Calculated properties

When AlB2-type scandium diboride is calculated with PW91, the volume is 10 Å^3/atom. When it is measured, the volume is 10.08 Å³/atom (diffraction).
We ran rigid-ion Morse (force field) on ZrO2 (P42/nmc) (+2% biaxial strain in the (001) plane) (remark: doubtful) and found that its volume is 11 Å^3/atom. Experiment gives unstrained ZrO2 (P42/nmc) a volume of 11.13 Å³/atom (diffraction).
We ran Stillinger-Weber (force field) on ZnCdSe$_2$ (Cm, #8) and found that its volume is 25 Å^3/atom.
We ran r2SCAN on AlB2-type yttrium diboride (P6/mmm, #191) and found that its volume is 12 Å^3/atom. Experiment gives YB2 (P6/mmm) a volume of 12.12 Å³/atom (diffraction).